{"compound": "TiWAlC", "space_group": "P63mc", "method": "MACE-MPA-0 (machine-learned potential)", "G_Hill [GPa]": 120.0, "Young's modulus E in the Hill approximation [GPa]": 303.1, "elastic stiffness constant C11 [GPa]": 373.3, "elastic stiffness constant C12 [GPa]": 159.4, "elastic stiffness constant C13 [GPa]": 127.3, "elastic stiffness constant C33 [GPa]": 347.0}
{"compound": "HfSiC2", "space_group": "P-4m2", "system": "-2% biaxial strain in the (001) plane", "method": "DFT (r2SCAN)", "strain energy [meV/atom]": 9.467, "average in-plane stress (tensile positive) [GPa]": -5.910}
{"compound": "rock-salt TiB", "measured": "TiB (Pnma): volume = 10.67 Å³/atom (diffraction)", "method": "DFT (PBEsol)", "mean atomic volume [A^3/atom]": 11.3}
{"compound": "Lu", "space_group": "P63/mmc, #194", "measured": "a = 3.505 Å (hcp), density = 9.841 g/cm³ (hexagonal)", "method": "DFT (PBEsol)", "lattice parameter along the a axis [Å]": 3.446, "c-axis lattice parameter [Å]": 5.353, "calculated density [g/cm3]": 10.56, "mean distance to the closest neighbouring atom [Å]": 3.335, "d_min(Lu–first shell) [Å]": 3.335, "d_max from Lu to its first coordination shell [Å]": 3.446}
{"compound": "KLiTe", "space_group": "P4/nmm, #129", "method": "DFT (PBEsol)", "G_Hill [GPa]": 12.69, "Young's modulus E in the Hill approximation [GPa]": 31.81, "elastic stiffness constant C11 [GPa]": 43.17, "elastic stiffness constant C12 [GPa]": 8.52, "elastic stiffness constant C13 [GPa]": 14.65}
{"compound": "ordered W0.5Mo0.5N", "space_group": "Pmm2, #25", "method": "PET-OMat-S (machine-learned potential)", "incompressibility [GPa]": 353}
{"compound": "TiSiC2", "space_group": "P-4m2", "system": "-1% biaxial strain in the (110) plane", "method": "DFT (PBEsol)", "electron effective mass [m_0]": 0.50}
{"compound": "TiTaNb2N4", "space_group": "P4mm, #99", "method": "DFT (r2SCAN)", "mean atomic volume [A^3/atom]": 10.4}
{"compound": "ordered Sc0.5Ga0.5N", "space_group": "R-3m, #166", "method": "DFT (LDA)", "m_h* (harmonic average over directions) [m_0]": 0.648}
{"compound": "Ga2AlBN4", "space_group": "P-42m, #111", "system": "under biaxial strain of +0.75% in the (001) plane", "method": "r²SCANh", "computed band-gap energy [eV]": 4.11}
{"compound": "ZB InP", "measured": "Poisson's ratio = 0.37 (zincblende, single crystal, 300 K, stress and strain within (111) plane, derived from measured elastic constants, ultrasound velocity), longitudinal speed of sound = 5.13 km/s (zincblende, 300 K), transverse speed of sound = 3.1 km/s (zincblende, 300 K), Debye temperature = 321 K", "method": "DFT (PBEsol)", "Poisson's ratio (Hill)": 0.291, "polycrystalline longitudinal sound velocity [km s⁻¹]": 4.802, "transverse sound velocity v_t of the polycrystalline aggregate [km s⁻¹]": 2.606, "Debye temperature Θ_D from the average sound velocity [K]": 294.5}
{"compound": "hexagonal Ag2O", "space_group": "P-3m1", "method": "PET-OMAD-S (machine-learned potential)", "G_Hill [GPa]": 31.96, "Young's modulus E in the Hill approximation [GPa]": 88.24, "elastic stiffness constant C11 [GPa]": 148.5, "elastic stiffness constant C12 [GPa]": 85.30, "elastic stiffness constant C13 [GPa]": 120.4, "elastic stiffness constant C33 [GPa]": 215.0}